Simulation summary

Q: What does HSE06 hybrid DFT give for Ti3WO8 (space group #71)?
A: The theoretical bandgap energy is 0.0 eV.

Q: What does r²SCAN+D3(BJ)-ATM give for Cs2HfF6 (space group #164)?
A: The ε_s is 7.

Q: What does r²SCAN+SOC give for AuTe2S (space group #8)?
A: The heat of formation is 0.0 eV/atom.

Measurements on KTaO3 (Pm-3m) find a volume of 12.69 Å³/atom (298 K, diffraction).
Task: estimate the WC result for KTaO3 (space group #38).
Answer: cell volume per atom 13 A^3/atom

Task: estimate the HSE06 hybrid DFT result for V2Zn5Pt (space group #21).
Answer: cell volume per atom 15 A^3/atom

Task: estimate the PET-OMat-S+D3(BJ) (machine-learned potential) result for Sn2HfS3Se3 (space group #156).
Answer: lowest q = 0 optical phonon frequency ν_opt (minus sign if imaginary) 19.59 cm^-1

Q: What does GW (G0W0 from PBEsol) give for SrH2GeO2BrCl (space group #8)?
A: The theoretical direct band gap is 4.408 eV.

Task: estimate the r2SCAN meta-GGA result for ordered Cs1.5Rb0.5AuAs (space group #6) (remark: doubtful).
Answer: mean high-frequency relative permittivity 6.263 and isotropically averaged refractive index n(λ → ∞) 2.503

Task: estimate the HSE06 hybrid DFT result for CdHg2ZnTe4 (space group Cm).
Answer: effective mass of electrons 0.06 m₀

Task: estimate the r2SCAN meta-GGA result for Zr6ScGa2P3 (space group #12) (remark: without LO-TO splitting).
Answer: top zone-centre optical mode 420 cm^-1

Task: estimate the vdW-DF result for NiAlCu2 (space group #119).
Answer: DOS near E_F (about ±0.2 eV) 0.466 states/eV per atom and mean magnitude of the group velocity on the Fermi surface 6.660 10⁵ m/s

Q: What does PET-OMat-S+D3(BJ) (machine-learned potential) give for CuPt-ordered In0.5Al0.5P (biaxially strained by -3% in the (0001) plane) (remark: without LO-TO splitting)?
A: The top zone-centre optical mode is 437 cm^-1.

Q: What does DFT (PBEsol) give for MoPtGe (space group #11)?
A: The volumetric mass density is 13.24 g/cm^3, the average nearest-neighbor distance is 2.546 Å, the lattice parameter a is 4.150 Å, the lattice parameter b is 3.413 Å, the unit-cell parameter c is 6.543 Å and the conventional unit cell angle β is 100.2 deg.

Task: estimate the r2SCAN meta-GGA result for CdMg2SO2 (space group #8).
Answer: volumetric mass density 3.931 g/cm^3, average nearest-neighbor distance 2.082 Å, lattice parameter a 18.30 Å, lattice parameter b 3.577 Å, unit-cell parameter c 5.997 Å and conventional unit cell angle β 104.3 deg

Task: estimate the HSE06 hybrid DFT result for Y2ZrN3 (space group #164) (under 12 GPa).
Answer: DOS near E_F (about ±0.2 eV) 0.154 states/eV per atom

Task: estimate the PET-OMat-S (machine-learned potential) result for LiIrS2 (space group #164).
Answer: cell volume per atom 16 A^3/atom

Q: What does r2SCAN meta-GGA give for In2BiP (space group #115)?
A: The theoretical bandgap energy is 0.0 eV.

Q: What does rigid-ion Morse (force field) give for ordered Mg0.5Zn0.5O (space group #160) (biaxially strained by +1% in the (0001) plane)?
A: The strain energy E_s is 1.712 meV atom⁻¹ and the avg. in-plane stress (+ = tension) is 2.286 GPa.

Task: estimate the r2SCAN meta-GGA result for La3AlO (space group Pm-3m) (+2.25% shear strain between [110] and [001]).
Answer: theoretical bandgap energy 0.0 eV

Task: estimate the HISS+SOC result for Ta3N2 (space group #167).
Answer: cell volume per atom 12 A^3/atom

Q: What does HSE06 hybrid DFT give for Sn2Te5 (space group #12)?
A: The theoretical direct band gap is 1.121 eV.

Task: estimate the rev-vdW-DF2 result for Mg2CdNi3Zn2 (space group Immm).
Answer: theoretical bandgap energy 0.0 eV

Task: estimate the HSE06+D3(BJ) result for Y2GeBr2 (space group R-3m).
Answer: heat of formation -1.8 eV/atom

Task: estimate the DFT (PBEsol) result for Cs3OI (space group #221) (remark: without LO-TO splitting).
Answer: top zone-centre optical mode 71 cm^-1

Task: estimate the rVV10 result for TiNbSe4 (space group P2/m) (+2% biaxial strain in the (001) plane).
Answer: lowest q = 0 optical phonon frequency ν_opt (minus sign if imaginary) 88.14 cm^-1

Task: estimate the HSEsol result for rock-salt ZrN (under biaxial strain of +3% in the (111) plane, other dimensions fixed).
Answer: DOS near E_F (about ±0.2 eV) 0.293 states/eV per atom and mean magnitude of the group velocity on the Fermi surface 11.35 10⁵ m/s

Task: estimate the r²SCAN+D3(BJ)-ATM+SOC result for AlGa3GeAs2Se (space group Cm) (remark: doubtful: it includes the strain energy of another functional's geometry).
Answer: ΔH_mix relative to Ga4GeAs2Se (I-42m) and Al4GeAs2Se (I-42m) 0.612 meV atom⁻¹

Task: estimate the rVV10 result for YLuGa2Te6 (space group Cm).
Answer: Hill shear modulus 12.47 GPa, modulus of elasticity (Hill average) 32.49 GPa, Γ-point frequency of the computational cell's topmost phonon branch 205.9 cm^-1, ΔH_mix relative to LuGaTe3 (Cmc21) and YGaTe3 (Cmc21) 0.241 meV atom⁻¹ and isotropic Poisson ratio (VRH) 0.302

Task: estimate the DFT (PBEsol) result for Ga3Al2N4P (space group #8) (under biaxial strain of +2% in the (010) plane, other dimensions fixed).
Answer: strain energy E_s 11.67 meV atom⁻¹ and avg. in-plane stress (+ = tension) 7.208 GPa

Task: estimate the PET-OMat-S (machine-learned potential) result for NaInTe2 (space group #122).
Answer: B_0 21 GPa

Q: What does r2SCAN meta-GGA give for Hg2Mg4SeTe5 (space group P3m1)?
A: The cell volume per atom is 33 A^3/atom.

Task: estimate the DFT (PBEsol) result for Rb3ScCl6 (space group R-3).
Answer: Θ_D (elastic) 141.4 K